Formula	Space group	Method	Remark	Volume [Å³ per atom]	measured
Zn2PdBa	Cmcm	MACE-MPA-0 (machine-learned potential)	-	24	-
Al8Au4Ca	I4/mmm	DFT-PBEsol	-	17	-
Ni2CoV	P4/mmm	SevenNet-l3i5 (machine-learned potential)	-	11	-
Pb8SeS5Te2	Fmm2	DFT-PBEsol	-	28	-
TiAuAlGa	Pmmm	DFT-PBEsol	-	16	-
CuAu-ordered copper indium disulfide	P-4m2	optPBE-vdW	-	22	CuInS2 (I-42d): volume 21.20 Å³/atom (diffraction)
Pb3Al2La2Ge	P3m1	DFT (LDA)	doubtful: this method may have relaxed the cell to another structure than the given one	27	-
niobium(IV) oxide	P21/c	DFT-r2SCAN	-	12	NbO2 (I41/a): volume 11.69 Å³/atom (diffraction)
InAl3P2As2	Cm	PET-MAD-S 1.6 (machine-learned potential)	-	23	-
AgCuIn2Te2S2	Fmm2	DFT-r2SCAN	-	27	-
Ge4C	C2/m	DFT-PBEsol	-	18	-
K4Mg4As2BiSb	I4mm	DFT-PBEsol	-	29	-
CrZr3O	Cmcm	PET-OMat-S (machine-learned potential)	-	18	-
L12 Pd3Ti	Pm-3m	DFT-PBEsol	-	14	volume 13.94 Å³/atom (diffraction)
NbHf2C3	P-3m1	DFT-PBEsol	-	12	-
SrAs	Immm	DFT-PBEsol	-	32	-
W3Al4	I4/mmm	DFT-PBEsol	-	15	-
W4S6TeSe	Pm	rev-vdW-DF2	-	19	-
Al3W	I4/mmm	DFT-r2SCAN	-	15	-
Sn4S4TeSe3	Pm	r²SCAN+D3(BJ)	-	26	-
Mo2TaBC	Pmc21	PET-MAD-S 1.6 (machine-learned potential)	-	12	-
Ga6PAs5	Cm	PET-OMat-S+D3(BJ) (machine-learned potential)	-	22	-
HgZnSn2Sb4	Ama2	DFT-r2SCAN	-	33	-
copper zinc silicon selenide	Fmm2	DFT-PBEsol	-	21	-
ScY4La4	I4/mmm	DFT-PBEsol	-	32	-
ZrTaC	P2/m	DFT-PBEsol	-	15	-
ReNbSe4	Pm	rVV10	-	22	-
TaYN2O	Pmc21	HSE12+SOC	-	13	-
CrNb3	Fm-3m	PET-OMat-S (machine-learned potential)	-	17	-
ordered MgSe0.125Te0.875	Pmm2	DFT-HSE06	-	33	-
ZnCs2Cl5	P4/mmm	DFT (LDA)	-	28	-
Mo3Se3STe2	Cm	rVV10	-	23	-